Computed values

formula & space group & case & functional & result & measured \\
\hline
Pt2Si & Pnma & - & PET-OMat-S (machine-learned potential) & volume per atom 15.0 Å^3/atom & Pt2Si (I4/mmm): volume = 15.49 Å³/atom (diffraction) \\
ordered W$_{0.5}$Mo$_{0.5}$Te$_{2}$ & P2$_{1}$/m & +0.8% biaxial strain in the (001) plane & PBE+D3(BJ) & computed bandgap 0.00 eV & - \\